We ran GGA-PBE on InGa6AlN8 [No. 8] and found that its a-axis length is 21.92 angstrom, its unit-cell parameter b is 3.248 angstrom and its c lattice constant is 5.640 angstrom.

We ran GGA-PBE on a 2D sheet of InCr3O4Cl4 and found that its a-axis length is 3.910 angstrom, its unit-cell parameter b is 6.653 angstrom, its average distance from each atom to its closest neighbor is 2.142 angstrom, its vertical height h between the lowest and highest atoms is 5.278 angstrom and its mean separation ⟨d⟩ between chromium and its 4 closest neighbors is 2.023 angstrom.

When a Sc substitutional on Zr in ZrNbS3Te [No. 156] (on 1 of 4 sublattice sites) is calculated with PBE+D3(BJ), the a-axis length is 3.425 angstrom, the c lattice constant is 12.51 angstrom, the ⟨dNN⟩ (dopant site, 3-fold coordination) is 2.459 angstrom and the ΔV/V (per-atom volumes) is 0.132 %.

When NbW2S4Se2 [No. 8] is calculated with PBE+D3(BJ), the a-axis length is 12.16 angstrom, the unit-cell parameter b is 3.254 angstrom, the c lattice constant is 9.667 angstrom and the cell angle beta (conventional cell) is 120.1 degrees.

We ran GGA-PBEsol on Ga substituting for Si (next to 3 Ge and 1 Si) in SiGe [R3m] (under +2.4% of biaxial strain in the (0001) plane ({111} on the underlying cubic axes), 1 in 16) and found that its a-axis length is 8.044 angstrom, its c lattice constant is 9.552 angstrom, its ⟨dNN⟩ (dopant site, 4-fold coordination) is 2.458 angstrom and its ΔV/V (per-atom volumes) is 0.163 %.

We ran LDA on a Ge substitutional on B in a sheet of boron nitride (BN) (on 1 of 16 sublattice sites) and found that its a-axis length is 2.499 angstrom, its vertical height h between the lowest and highest atoms is 1.448 angstrom, its ⟨dNN⟩ (dopant site, 3-fold coordination) is 1.813 angstrom and its relative change in area per atom is 0.958 %.

We ran PBE+D3(BJ) on P substituting for Te in W2Se3Te [P3m1] (11.1% P) and found that its a-axis length is 3.326 angstrom, its c lattice constant is 12.96 angstrom, its ⟨dNN⟩ (dopant site, 3-fold coordination) is 2.440 angstrom and its ΔV/V (per-atom volumes) is -0.862 %.

When Zr8C3N5 [No. 1] is calculated with GGA-PBEsol, the a-axis length is 3.251 angstrom, the unit-cell parameter b is 5.634 angstrom and the c lattice constant is 11.26 angstrom.

We ran GGA-PBE on In2NP [No. 156] and found that its a-axis length is 3.876 angstrom, its c lattice constant is 6.453 angstrom, its crystallographic density Dx is 5.433 g/cm^3, its average distance from each atom to its closest neighbor is 2.296 angstrom and its minimum nearest-neighbour distance is 2.191 angstrom.

We ran rev-vdW-DF2 on CdI2-type iron dibromide [No. 164] and found that its a-axis length is 3.674 angstrom, its c lattice constant is 6.214 angstrom, its crystallographic density Dx is 4.930 g/cm^3, its average distance from each atom to its closest neighbor is 2.602 angstrom and its average layer-to-layer distance is 6.215 angstrom. As measured, it has a = 3.74 Å (CdI2 type) and a density of 4.6 g/cm³.

We ran r²SCAN on Al3PAs2 [No. 156] and found that its a-axis length is 3.967 angstrom, its c lattice constant is 9.718 angstrom, its crystallographic density Dx is 3.281 g/cm^3, its average distance from each atom to its closest neighbor is 2.413 angstrom and its minimum nearest-neighbour distance is 2.375 angstrom.

When Bi substituting for Ge (site 1 of 2) in Ge3SiO8 [Cmmm] (1 in 6) is calculated with GGA-PBE, the a-axis length is 6.355 angstrom, the unit-cell parameter b is 6.465 angstrom, the c lattice constant is 5.885 angstrom, the ⟨dNN⟩ (dopant site, 6-fold coordination) is 2.142 angstrom and the ΔV/V (per-atom volumes) is 7.856 %.

When a Cd substitutional on In (site 1 of 5) in In5GaP6 [No. 6] (on 1 of 10 sublattice sites) is calculated with LDA, the a-axis length is 7.019 angstrom, the unit-cell parameter b is 4.045 angstrom, the c lattice constant is 10.00 angstrom, the ⟨dNN⟩ (dopant site, 4-fold coordination) is 2.492 angstrom and the ΔV/V (per-atom volumes) is -0.443 %.

When a C substitutional on Ge (site 5 of 6) in SnSi5Ge6 [No. 156] (C doping level: 4.17%) is calculated with GGA-PBE, the a-axis length is 3.992 angstrom, the c lattice constant is 19.59 angstrom, the ⟨dNN⟩ (dopant site, 4-fold coordination) is 2.063 angstrom and the ΔV/V (per-atom volumes) is -2.863 %.

When Zr substituting for Hf in HfSiS [P4/nmm] (under -1% of biaxial strain in the (001) plane, 1 in 8) is calculated with GGA-PBEsol, the a-axis length is 3.468 angstrom, the c lattice constant is 8.015 angstrom, the ⟨dNN⟩ (dopant site, 9-fold coordination) is 2.708 angstrom and the ΔV/V (per-atom volumes) is 0.174 %.

When a Fe substitutional on Ru in TaRu3 [No. 221] (on 1 of 24 sublattice sites) is calculated with GGA-PBE, the a-axis length is 3.891 angstrom, the ⟨dNN⟩ (dopant site, 12-fold coordination) is 2.736 angstrom and the ΔV/V (per-atom volumes) is -0.441 %.

When an As substitutional on S (next to 3 Ga) in InGaS2 [No. 164] (As doping level: 25%) is calculated with PBE+D3(BJ), the a-axis length is 3.821 angstrom, the c lattice constant is 15.47 angstrom, the ⟨dNN⟩ (dopant site, 3-fold coordination) is 2.429 angstrom and the ΔV/V (per-atom volumes) is 2.522 %.

When a S substitutional on Ge (next to 1 Ge and 3 Sn) in SnSi2Ge3 [No. 156] (on 1 of 12 sublattice sites) is calculated with GGA-PBE, the a-axis length is 4.078 angstrom, the c lattice constant is 10.22 angstrom, the ⟨dNN⟩ (dopant site, 4-fold coordination) is 2.655 angstrom and the ΔV/V (per-atom volumes) is -0.085 %.

We ran PBE+D3(BJ) on Hf3S5Se [No. 156] and found that its a-axis length is 3.618 angstrom and its c lattice constant is 17.43 angstrom.

We ran GGA-PBE on Si4GeC3 [No. 215] and found that its a-axis length is 4.685 angstrom.

When In2GaAlSb4 [No. 160] is calculated with GGA-PBE, the a-axis length is 4.549 angstrom and the c lattice constant is 44.55 angstrom.

We ran GGA-PBE on BaGeF6 [R-3m] and found that its a-axis length is 7.497 angstrom, its c lattice constant is 7.219 angstrom, its crystallographic density Dx is 4.592 g/cm^3, its average distance from each atom to its closest neighbor is 1.964 angstrom and its minimum nearest-neighbour distance is 1.835 angstrom. In the lab, it shows a = 7.3, c = 7.11 Å (BaSiF6 type) and a density of 4.56 g/cm³.

When a N substitutional on O (next to 3 Sn and 1 Zn) in MgZnSn4O10 [No. 38] (N doping level: 5%) is calculated with r²SCAN, the a-axis length is 10.28 angstrom, the unit-cell parameter b is 3.962 angstrom, the c lattice constant is 10.34 angstrom, the ⟨dNN⟩ (dopant site, 4-fold coordination) is 2.224 angstrom and the ΔV/V (per-atom volumes) is 0.649 %.

We ran GGA-PBEsol on TaNbAsP [No. 44] and found that its a-axis length is 3.358 angstrom, its unit-cell parameter b is 3.388 angstrom and its c lattice constant is 11.46 angstrom.

We ran GGA-PBEsol on TiTaGe2Si2 [No. 5] and found that its a-axis length is 4.868 angstrom, its unit-cell parameter b is 8.417 angstrom and its c lattice constant is 4.979 angstrom.

We ran GGA-PBE on InGaAl2N4 [No. 156] and found that its a-axis length is 3.254 angstrom, its c lattice constant is 10.64 angstrom, its crystallographic density Dx is 5.010 g/cm^3, its average distance from each atom to its closest neighbor is 1.946 angstrom and its minimum nearest-neighbour distance is 1.880 angstrom.

When HgSbTe2 [No. 187] is calculated with GGA-PBE, the a-axis length is 5.277 angstrom, the c lattice constant is 6.236 angstrom, the crystallographic density Dx is 6.378 g/cm^3, the average distance from each atom to its closest neighbor is 3.046 angstrom and the minimum nearest-neighbour distance is 3.046 angstrom.

We ran GGA-PBE on CaZrNb2O8 [No. 5] and found that its a-axis length is 6.997 angstrom, its unit-cell parameter b is 10.94 angstrom and its c lattice constant is 5.058 angstrom.

When an As substitutional on Si (next to 4 Si) in SnSi2 [No. 119] (As doping level: 5%) is calculated with GGA-PBE, the a-axis length is 4.167 angstrom, the c lattice constant is 17.55 angstrom, the ⟨dNN⟩ (dopant site, 4-fold coordination) is 2.535 angstrom and the ΔV/V (per-atom volumes) is 0.890 %.

We ran r2SCAN+D3(BJ) on ZrPtS2Se2 [No. 6] and found that its a-axis length is 5.869 angstrom, its unit-cell parameter b is 3.678 angstrom, its c lattice constant is 6.066 angstrom, its crystallographic density Dx is 6.452 g/cm^3, its average distance from each atom to its closest neighbor is 2.476 angstrom and its cell angle beta (conventional cell) is 92.07 degrees.

We ran GGA-PBEsol on full-Heusler MnNi2Al and found that its a-axis length is 5.716 angstrom, its crystallographic density Dx is 7.090 g/cm^3, its average distance from each atom to its closest neighbor is 2.475 angstrom and its minimum nearest-neighbour distance is 2.475 angstrom. Measurements on it find a = 5.818 Å (powder, X-ray diffraction).

When a (100) surface slab of zirconium titanate (ZrTiO4) (around 10 Å in thickness) is calculated with GGA-PBEsol, the a-axis length is 3.884 angstrom, the unit-cell parameter b is 10.13 angstrom, the average distance from each atom to its closest neighbor is 1.926 angstrom and the vertical height h between the lowest and highest atoms is 8.751 angstrom.